Computed values

orthorhombic strontium zirconium trioxide(001) surface [Pnma, no. 62] (11.5 Å film) was studied in r2SCAN, where its ionization energy equals 6.01 eV. Within PBEsol, orthorhombic magnesium silicon nitride(010) surface (12.9 Å film) is found to have a surface energy of 2.13 J/m². Within r2SCAN, trigonal Pd-Ni compound PdNi$_{2}$(10$\bar{1}$0) surface [P$\bar{3}$m1, no. 164] (4.6 Å film) is found to have a density of states within about 0.2 eV of the Fermi level of 0.956 states/eV per atom, a spin polarisation near the Fermi level of -67.95 % and a largest spin moment on one atom of 1.018 μB. Neutral W$_{\mathrm{S}}$ in a sheet of tungsten(IV) sulfide (WS$_{2}$) (36-atom cell) was studied in PBE, where its height between the outermost atoms equals 3.503 Å, its mean outward shift of the defect site's first shell of neighbours equals 0.019 Å and its largest shift of a host atom equals 0.097 Å. Within HSE06@PBE, orthorhombic GeSnO$_{4}$(010) surface [Cmmm, no. 65] (13.1 Å film) is found to have a calculated band gap of 2.51 eV. Within PBEsol, neutral As$_{\mathrm{Al}}$ in cubic aluminium arsenide (AlAs) [Pa$\bar{3}$, no. 205] (32-atom cell, Al-rich) is found to have a formation energy of 1.96 eV. Within PBE, hexagonal Ag-Ru compound AgRu(11$\bar{2}$0) surface [P$\bar{6}$m2, no. 187] (4.0 Å film) is found to have a surface energy of 1.50 J/m². A neutral N vacancy (site 1 of 4) in ZrTi2N3 [P2/m] (24-atom cell, from the pure elements) was studied in LDA (remark: doubtful: it includes the strain energy of another functional's geometry), where its formation energy equals 3.70 eV. The (110) face of orthorhombic platinum nickel silicide (PtNiSi$_{2}$) [Pmc2$_{1}$, no. 26] (8.8 Å film) was studied in LDA, where its density of states within about 0.2 eV of the Fermi level equals 0.360 states/eV per atom. Within PBE, a (001)-cut slab of nickel monosilicide (NiSi) (about 11 Å thick, with Al for the outermost Si) is found to have a density of states within about 0.2 eV of the Fermi level of 0.361 states/eV per atom. Within PET-MAD-S 1.6 (machine-learned potential), orthorhombic tantalum molybdenum tungsten carbide (Ta$_{3}$MoWC$_{5}$) [Imm2, no. 44] is found to have a volume of 10.8 Å³ per atom. Hf$_{\mathrm{Zr}}$ in rhombohedral zirconium carbide (Zr$_{3}$C$_{2}$) [R$\bar{3}$c, no. 167] (8.33% Hf) was studied in PBEsol, where its lattice constant a equals 5.696 Å, its lattice constant c equals 16.04 Å, its mean distance from the doped site to its 4 nearest neighbours equals 2.288 Å and its change in volume per atom equals -0.381 %. monoclinic Pt$_{4}$SiGe$_{3}$ [Pm, no. 6] was studied in PBEsol, where its formation energy equals -0.56 eV per atom. Neutral Ge$_{\mathrm{Si}}$ in monoclinic GeSiO$_{4}$ [P2$_{1}$/c, no. 14] (36-atom cell, from the pure elements) was studied in revPBE (remark: doubtful: it includes the strain energy of another functional's geometry), where its formation energy equals 2.95 eV. rhombohedral Ga$_{4}$P$_{2}$AsSb [R3m, no. 160] was studied in r2SCAN, where its calculated gap between filled and empty levels equals 0.000 eV. The (11-20) surface plane of InGaAl2N4 [P3m1, no. 156] (film 8.1 angstroms in thickness) was studied in PET-MAD-S 1.6 (machine-learned potential), where its surface energy equals 1.73 J/m². monoclinic In$_{2}$SeS$_{2}$ [Cc, no. 9] was studied in PBEsol, where its lattice constant a equals 12.15 Å, its lattice constant b equals 6.974 Å, its lattice constant c equals 7.410 Å and its β of the conventional cell equals 122.8 °. Within r2SCAN, orthorhombic NiSi$_{2}$P$_{3}$ [Imm2, no. 44] is found to have a calculated band gap of 0.00 eV. Within PBEsol, trigonal Pb$_{2}$SnSeTe$_{2}$(10$\bar{1}$0) surface [P$\bar{3}$m1, no. 164] (15.4 Å film) is found to have a surface energy of 0.42 J/m². Within r2SCAN+D3(BJ)-ATM, the (110) face of orthorhombic gallium aluminum antimonide (Ga$_{2}$AlSb$_{3}$) [C222$_{1}$, no. 20] (11.6 Å film) is found to have an electron affinity of 4.03 eV. A nanosheet of alpha-stannous selenide (4 layers) was studied in HSE06@PBE, where its electron affinity equals 3.44 eV. Experiment gives SnSe (orthorhombic (GeS-type, Pnma)) an electron affinity of 4.03 eV ((100) face, photoemission plus optical absorption). Within HSE06@PBE, the (11-20) surface of InGaAlP3 [P3m1] (4.0 Å film) is found to have an ionization energy of 6.14 eV. Within r2SCAN, orthorhombic TiGeSi(100) surface [Fdd2, no. 43] (4.9 Å film) is found to have a work function of 4.73 eV. Within PBE, N substituting for O in ceria (CeO2) [Fm-3m] (1 in 16) is found to have a lattice constant a of 5.473 Å, a mean distance from the doped site to its 4 nearest neighbours of 2.378 Å and a change in volume per atom of 0.501 %.